Computed values

DFT-r2SCAN run on monoclinic Zn2Si2As3P (space group C2, no. 5) finished: second-order elastic constant C44 = 64.2 GPa, second-order elastic constant C55 = 45.3 GPa, second-order elastic constant C66 = 67.0 GPa, second-order elastic constant C15 = -16.2 GPa, second-order elastic constant C25 = 2.1 GPa, second-order elastic constant C35 = 14.5 GPa
DFT-r2SCAN run on BaSc2F8 (space group C2) finished: second-order elastic constant C46 = -14.1 GPa
DFT-r2SCAN run on YAB (YAl3(BO3)4) (space group R32) finished: second-order elastic constant C11 = 418 GPa, second-order elastic constant C12 = 212 GPa, second-order elastic constant C13 = 99.0 GPa, second-order elastic constant C33 = 276 GPa, second-order elastic constant C44 = 75.6 GPa, second-order elastic constant C14 = 25.4 GPa [expt.: C11 404.7 GPa (295 K, ultrasonic pulse-echo), C12 211.4 GPa (295 K, ultrasonic pulse-echo), C13 97.5 GPa (295 K, ultrasonic pulse-echo), C33 270.9 GPa (295 K, ultrasonic pulse-echo), C44 74.9 GPa (295 K, ultrasonic pulse-echo)]
DFT-r2SCAN run on tetragonal Cu2InAlSe4 (space group I-42m, no. 121) finished: second-order elastic constant C11 = 89.6 GPa, second-order elastic constant C12 = 58.4 GPa, second-order elastic constant C13 = 55.2 GPa, second-order elastic constant C33 = 88.0 GPa, second-order elastic constant C44 = 36.6 GPa, second-order elastic constant C66 = 39.5 GPa
DFT-r2SCAN run on orthorhombic lithium iodate (space group Pna2_1, no. 33) finished: second-order elastic constant C11 = 98.6 GPa, second-order elastic constant C12 = 31.6 GPa, second-order elastic constant C13 = 13.1 GPa, second-order elastic constant C22 = 69.0 GPa, second-order elastic constant C23 = 16.5 GPa, second-order elastic constant C33 = 48.0 GPa
DFT-r2SCAN run on orthorhombic Sr5Zr3F22 (space group P2_12_12, no. 18) finished: second-order elastic constant C44 = 55.2 GPa, second-order elastic constant C55 = 32.9 GPa, second-order elastic constant C66 = 35.2 GPa
DFT-r2SCAN run on tetragonal Ag2BeGeSe4 (space group I-4, no. 82) finished: second-order elastic constant C11 = 83.4 GPa, second-order elastic constant C12 = 51.9 GPa, second-order elastic constant C13 = 51.1 GPa, second-order elastic constant C33 = 68.0 GPa, second-order elastic constant C44 = 19.6 GPa, second-order elastic constant C66 = 30.3 GPa
r²SCAN+U and HSE06 run on monoclinic Ca3Fe2TiO8 (space group P2_1, no. 4) finished: second-order elastic constant C11 = 254 GPa, second-order elastic constant C12 = 104 GPa, second-order elastic constant C13 = 120 GPa, second-order elastic constant C22 = 247 GPa, second-order elastic constant C23 = 98.7 GPa, second-order elastic constant C33 = 226 GPa